Computed values

Pb (Fm-3m) by vdW-DF2 → elastic constant C33 37.9 GPa, elastic constant C44 12.2 GPa, elastic constant C66 12.2 GPa; vs experiment: C44 14 GPa (single crystal, 298 K)
α-GeSe (Pnma), on the r2SCAN+D4 structure by r2SCAN → electronic permittivity 12.2
orthorhombic germanium disulphide (No. 43) by r2SCANh → volume 27.8 Å³/atom; vs experiment: volume 24.82 Å³/atom (diffraction)
zincblende indium monoantimonide by PBE+D3 (remark: without LO-TO splitting) → highest zone-center phonon frequency 174 cm-1; vs experiment: highest zone-centre phonon 180 cm⁻¹ (zinc blende, Raman spectroscopy)